Computed values

According to WC, InGaN₂ (R3m) has a computed min. direct gap of 0.155 eV. In experiments on In0.5Ga0.5N (alloy, wurtzite, P63mc), the band gap is 1.75 eV (film, 295 K, optical absorption). At the HSE06@PBE level, HZO (Pmmn) shows a computed min. direct gap of 6.231 eV. At the PBE level, AgCd2GaS4 (Pmn21) shows a computed min. direct gap of 1.090 eV. When it is measured, the optical gap is 2.15 eV (orthorhombic, 300 K). At the PBEsol0 level, CsCu₂Br₃ (Cmcm) (lattice parameters set to CsCu₂I₃ values) shows a computed min. direct gap of 3.552 eV. According to GW (G0W0 from PBEsol), WMoSe₄ (P6̄m2) (ε_biax = -0.75% in the (0001) plane) has a computed min. direct gap of 1.838 eV. Experiment gives unstrained WMoSe4 (alloy, P63/mmc) a smallest direct gap of 1.6 eV (80 K, reflectance). At the SCAN level, In4Te2SeS (Cm) shows a computed min. direct gap of 0.551 eV. At the PBE level, marcasite-type iron diselenide (Pnnm) (ε_biax = -1% in the (010) plane) shows a computed min. direct gap of 0.880 eV. According to GW (G0W0 from LDA), orthorhombic calcium bromide has a computed min. direct gap of 6.811 eV. At the GLLB-SC level, Mo₂SeS₃ (P3m1) shows a computed min. direct gap of 1.553 eV. At the PBE+D2 level, Mo₄S₅Se₃ (Cm) shows a computed min. direct gap of 1.310 eV. At the WC level, InScO3 (R3c) shows a computed min. direct gap of 2.828 eV. According to HSE03, hexagonal GST-147 has a computed min. direct gap of 0.408 eV. At the HSE06@PBE level, GeHf₅N₈ (I4̄) shows a computed min. direct gap of 3.149 eV. At the PBE level, brookite titania (Pbca) shows a computed min. direct gap of 2.404 eV. Measurements on it find a band gap of 3.2 eV (brookite, approximate). At the PBEsol level, MgZn₅O₆ (P3m1) (uniaxial strain ε = -1.5% along [11̄00]) shows a computed min. direct gap of 0.901 eV. According to HSE06, h-boron nitride (+3.38% [112̄0]/[11̄00] shear strain) has a computed min. direct gap of 4.781 eV. Experiment gives BN (hexagonal (layered), P63/mmc) a smallest direct gap of 6.42 eV (film, 300 K, photocurrent excitation spectroscopy). According to PBEsol, Ba₂SnTiO₆ (Fm3̄m) (ε = +2% along [001], all other strain components zero) has a computed min. direct gap of 2.748 eV. At the PW91 level, marcasite iron disulphide shows a computed min. direct gap of 1.188 eV. According to HSE06@PBE, natroxalate (NaCO₂) (uniaxial strain ε = +1% along [010]) has a computed min. direct gap of 5.201 eV. According to mBJ, Cd2Hg2SeSTe2 (Pmm2) has a computed min. direct gap of 0.760 eV. According to HSE06@PBE, SnSi₅C₆ (P3m1) has a computed min. direct gap of 2.896 eV. At the HSE06 level, Sn2GeSeTe2 (P3m1) shows a computed min. direct gap of 0.615 eV. According to HSE06@PBE, Ge₃SiO₈ (R3̄) (ε_biax = -2.4% in the (0001) plane) has a computed min. direct gap of 3.740 eV. According to PBE, lanthanum scandate (P3m1) has a computed min. direct gap of 3.675 eV. Measurements on LaScO3 (Pnma) find a band gap of 6.0 eV (onset of optical conductivity).